Ba2GdInSe5 in Cmc21 / RPBE (remark: in its own antiferromagnetic order) / net moment: 0.0 μB per atom
RbFeMo2O8 in P-3m1 / revTPSS (remark: in its own antiferromagnetic order) / net moment: 0.0 μB per atom
Heusler Pd2HfGa / LDA / net moment: 0.0 μB per atom
Li2EuGeS4 in I-42m / RPBE / net moment: 0.9 μB per atom
Sc2Co in I4/mcm / revPBE+D3 / net moment: 0.0 μB per atom
LiMnPO4 in Pnma / PBE+D3 (remark: D3 may have made this false; in its own antiferromagnetic order) / net moment: 0.0 μB per atom
D03 Fe3Ga in Fm-3m / r2SCAN / net moment: 1.9 μB per atom
EuSe2 in I4/mcm / PBE+D3 (remark: in its own antiferromagnetic order) / net moment: 0.0 μB per atom [experiment: saturation moment per atom = 2.333 μB (tetragonal, single crystal, in a saturating field, 2 K, isothermal magnetisation)]
Heusler Mn2VAl in Fm-3m / revTPSS / net moment: 0.5 μB per atom [experiment: saturation moment per atom = 0.485 μB (L21, 5 K)]
Rh2FeSn in I4/mmm / r2SCAN / net moment: 1.0 μB per atom [experiment: saturation moment per atom = 0.925 μB (tetragonally distorted Heusler, 4.2 K)]
GdPdBi in F-43m / rev-vdW-DF2 (remark: in its own antiferromagnetic order) / net moment: 0.0 μB per atom
rock-salt VN in Fm-3m / PBEsol / net moment: 0.0 μB per atom
CuCd(SeO3)2 in P21/c / r²SCAN+D3 (remark: in its own antiferromagnetic order) / net moment: 0.0 μB per atom
α-Ti3SiC2 / revPBE+D3 / net moment: 0.0 μB per atom
full-Heusler Ni2TiSn / vdW-DF-cx / net moment: 0.0 μB per atom
YbP in Fm-3m / HSE06+D3 / net moment: 0.5 μB per atom
Th3Si2 in P4/mbm / vdW-DF-cx / net moment: 0.0 μB per atom
Eu3S4 in I-43d / revPBE+D3 / net moment: 2.7 μB per atom
Ni3TeO6 in R3 / PBE+U / net moment: 0.2 μB per atom
MnGeP2 in I-42d / SCAN (remark: in its own antiferromagnetic order) / net moment: 0.0 μB per atom
GdPt in Pnma / LAK / net moment: 3.7 μB per atom [experiment: net moment = 3.35 μB/atom (at 4.2 K, from the spontaneous magnetisation)]
Ti3GeC2 in P63/mmc / RPBE / net moment: 0.0 μB per atom
C15b ZrNi5 / r²SCANh / net moment: 0.3 μB per atom
CeRh3 in Pm-3m / r²SCAN+D3 / net moment: 0.0 μB per atom
fcc Sr / revTPSS / net moment: 0.0 μB per atom
Fe3Al2Si3O12 garnet / PBE+U (remark: in its own antiferromagnetic order) / net moment: 0.0 μB per atom
V4O7 in P-1 / HSE06+D3 (remark: in its own antiferromagnetic order) / net moment: 0.0 μB per atom
rhombohedral CrBr3 / PBE+U / net moment: 0.8 μB per atom [experiment: saturation moment per atom = 0.75 μB (BiI3 type, saturation magnetization, easy axis c)]
FeB-type LaSi / vdW-DF3-opt2 / net moment: 0.0 μB per atom
hexagonal Ti5Si3 / vdW-DF2 / net moment: 0.0 μB per atom
C15 TaCo2 / HSEsol (remark: in its own antiferromagnetic order) / net moment: 0.0 μB per atom
Ba3Cr2O8 in R-3m / PBE0 (remark: in its own antiferromagnetic order) / net moment: 0.0 μB per atom